Calculated properties

Within GGA-PBEsol, C1 N1 V1 W1 in P3m1 (uniaxial ε_[1-100] = +1.6%, ε_⊥ = 0) is found to have a calculated band gap of 0.00 eV. As1 In4 N2 P1 in Pmm2 was studied in DFT-LDA, where its calculated band gap equals 0.00 eV. As2 Mg1 Sn2 in Cmc21 (ε_[100] = +1%, uniaxial) was studied in HSE06 hybrid DFT, where its calculated band gap equals 0.00 eV. Y5 Zn3 in P63/mcm was studied in PBEsol+SOC, where its calculated band gap equals 0.00 eV. Within DD-PBE0+SOC, RbK2Cu3Bi2 in R-3m is found to have a calculated band gap of 1.57 eV. Within r2SCAN meta-GGA, Al1 Ca1 In1 Se4 in I-4 is found to have a calculated band gap of 2.88 eV. As4 Ba1 Ca1 Mg4 in Cmmm was studied in GGA-PBEsol, where its calculated band gap equals 0.25 eV. Within GGA-PBEsol, PdCoO2 delafossite (uniaxial ε_[0001] = +2%, ε_⊥ = 0) is found to have a calculated band gap of 0.00 eV. Experiment gives unstrained PdCoO2 (delafossite, R-3m) a band gap of 0 eV (metallic, no gap). Within GGA-PBEsol, Nb1 Rh1 in Pmma is found to have a calculated band gap of 0.00 eV. Experimentally, Nb1 Rh1 (phase not stated) has a band gap of 0 eV (a metal, no gap). Within GGA-PBEsol, InAl4As4Sb in I-4m2 (on the lattice of GaAl4As4Sb) is found to have a calculated band gap of 0.92 eV. Co1 Fe4 In2 in R-3m was studied in WC, where its calculated band gap equals 0.00 eV. Within HSE06 hybrid DFT, Cr10 Re1 W1 in P-1 (biaxial ε_∥ = +2%, (001) plane) is found to have a calculated band gap of 0.00 eV. Within GGA-PBEsol, ordered W0.75Mo0.25O3 in I4mm (+2% biaxial strain in (110), no Poisson relaxation) is found to have a calculated band gap of 0.31 eV. Within GLLB-SC, AgAlS2 in P3m1 is found to have a calculated band gap of 3.15 eV. In experiments on AgAlS2 (I-42d), the band gap is 3.13 eV (single crystal, room-temperature gap). Ta12 Ti1 W2 Zr1 in Fm-3 was studied in SCAN+rVV10, where its calculated band gap equals 0.00 eV. Within PBEsol+D3, Ag2 Ge1 Mg1 S4 in I-42m is found to have a calculated band gap of 0.94 eV.